Simulation summary

compound  space group  functional  remark  c33 [GPa]  c44 [GPa]  c66 [GPa]  observed
ZrSiS (zirconium silicon sulfide)  #129  vdW-DF2  -  131  73.4  96.0  -
YbTe (ytterbium telluride)  #225  DFT-PBE  -  99.4  19.0  19.0  -
rocksalt europium selenide  #225  PBE+D3  -  136  22.5  22.5  C44 = 22.8 GPa (NaCl type, single crystal)
rocksalt sodium bromide  -  revPBE  -  29.9  9.3  9.3  C44 = 10.7 GPa (4.2 K)
Zn2Ca  #74  DFT-PBE  -  67.2  21.9  15.9  -
CsMnBr3 (cesium manganese bromide)  #194  BEEF-vdW  -  35.1  2.7  6.8  C33 = 39.3 GPa (single crystal, 298 K, ultrasonic phase comparison), C44 = 2.9 GPa (single crystal, 298 K, ultrasonic phase comparison)
pyrite iron disulfide  #205  DFT-PBE  -  400  112  112  C44 = 106.8 GPa (pyrite, single crystal, 301 K)
Sn4Ni3  #12  revPBE+D3  D3 may have made this false  185  71.7  52.3  -
PtAs2  Pa-3  r2SCANh  -  352  86.6  86.6  -
NaClO3 (sodium chlorate)  #198  vdW-DF-cx  -  49.2  11.7  11.7  C44 = 12 GPa (single crystal, diffuse X-ray scattering)
hercynite (iron aluminate)  -  AM05  -  266  104  104  C44 = 133.5 GPa (hercynite, spinel, single crystal, 298 K)
antifluorite Na2S  Fm-3m  DFT-r2SCAN  -  58.3  21.0  21.0  C44 = 21.3 GPa (antifluorite)
α-Sn  Fd-3m  rev-vdW-DF2  -  56.3  25.6  25.6  C44 = 36.2 GPa (inelastic neutron scattering)
Mn2SiO4 (manganese orthosilicate)  #62  B3LYP  -  244  47.0  30.2  -
ZnTe  F-43m  HSE06+D3  -  75.3  34.1  34.1  C44 = 31.2 GPa (300 K)
perovskite calcium stannate  -  rVV10  -  231  67.5  85.5  -
wolframite-type manganese tungstate  -  PBE0  -  270  61.5  25.0  -
bismuthinite (bismuth sulfide)  -  rVV10  -  64.7  29.9  5.5  -
chalcopyrite cadmium tin arsenide  -  SCAN  -  76.6  34.4  34.0  -
chalcopyrite silver gallium selenide  -  DFT-r2SCAN  -  66.8  20.9  27.3  C33 = 70.7 GPa (inelastic neutron scattering), C44 = 21.2 GPa (inelastic neutron scattering), C66 = 24.7 GPa (inelastic neutron scattering)
Tl3AsSe3 (thallium arsenic selenide)  #160  BLYP  it relaxed far from the starting structure  2.1  0.6  1.8  C33 = 37.2 GPa (acoustic velocity), C44 = 8.15 GPa (acoustic velocity)
Ca3Ga3TaSi2O14 (CTGS)  #150  r2SCAN+D4  -  234  35.1  41.7  C33 = 225.1 GPa (impedance and pulse-echo), C44 = 41.7 GPa (296 K, at constant electric field), C66 = 40.6 GPa (impedance and pulse-echo)
AlNb2C MAX phase  #194  DFT-r2SCAN  -  311  147  110  -
3C-SiC  F-43m  vdW-DF3-opt2  -  387  244  244  C44 = 256 GPa (β, single crystal, 298 K)